With PBEsol, we obtain for Lu2Ge2O7 [#12] an average volume per atom of 13.5 Å^3/atom. As measured, Lu2Ge2O7 (P41212) has a volume of 12.43 Å³/atom (diffraction).
With PBEsol, we obtain for Ba4N2HBr [R-3m] an average volume per atom of 25.6 Å^3/atom.
With BEEF-vdW, we obtain for intermetallic SrCaAuBi [#216] an average volume per atom of 31.0 Å^3/atom.
With MACE-MPA-0 (machine-learned potential), we obtain for In5Al3N8 (indium aluminum nitride) [#8] an average volume per atom of 13.7 Å^3/atom.
With r2SCAN+SOC, we obtain for CdPbSe2 [Pmc21] an average volume per atom of 33.2 Å^3/atom.
Calculations on Hf2TeSe [#7] with r2SCAN yield an average volume per atom of 21.5 Å^3/atom.
Calculations on intermetallic FeRhCu4 [#38] with HISS yield an average volume per atom of 12.7 Å^3/atom.
Calculations on Ag8SeF6 [#148] with r2SCAN yield an average volume per atom of 15.5 Å^3/atom.
Calculations on CsK4ClI4 [#71] with r2SCAN yield an average volume per atom of 44.4 Å^3/atom.
Calculations on La2Ag2O5 [C2/m] with PBEsol yield an average volume per atom of 14.8 Å^3/atom.
With PBEsol, we obtain for ZnGa2Se4 [P-42m] an average volume per atom of 23.4 Å^3/atom.
With PET-OMat-S (machine-learned potential), we obtain for Ru6ZnSi (ruthenium zinc silicide) [#123] an average volume per atom of 13.7 Å^3/atom.
With MACE-MPA-0 (machine-learned potential), we obtain for intermetallic SrAuZn2Ga [#107] an average volume per atom of 21.6 Å^3/atom.
Calculations on MgCd3Zn3Te7 (magnesium cadmium zinc telluride) [#160] with PET-OMat-S (machine-learned potential) yield an average volume per atom of 33.1 Å^3/atom.
Calculations on Mg2NiN2 (magnesium nickel nitride) [#12] (+3% (001) biaxial strain) with HSE06 yield an average volume per atom of 12.7 Å^3/atom.
Calculations on MgZn4Se2Te3 [#160] with r2SCAN yield an average volume per atom of 27.1 Å^3/atom.
With SevenNet-l3i5 (machine-learned potential), we obtain for KNa2POS3 [#8] (0.5 GPa) an average volume per atom of 22.3 Å^3/atom.
Calculations on In4AlP4As [#119] (1 GPa) with PBEsol yield an average volume per atom of 24.5 Å^3/atom.
Calculations on InAlPSb [R3m] with LDA yield an average volume per atom of 26.5 Å^3/atom.
With r2SCAN+rVV10, we obtain for Ru3NiSi2 [P-4m2] an average volume per atom of 14.0 Å^3/atom.
With PBEsol+U, we obtain for α-NaAlO2 an average volume per atom of 9.5 Å^3/atom.
With r2SCAN, we obtain for LaSc2AlN4 (lanthanum scandium aluminum nitride) [#47] an average volume per atom of 12.5 Å^3/atom.
With rMS-RPBEl, we obtain for intermetallic Nb3V2Cr [#65] (+2.4% (001) biaxial strain) (remark: doubtful: it relaxed to a cell whose proportions differ from the given one's by over 8%) an average volume per atom of 15.7 Å^3/atom.
With PET-OMat-S (machine-learned potential), we obtain for Ga5P3Sb2 [#119] an average volume per atom of 24.3 Å^3/atom.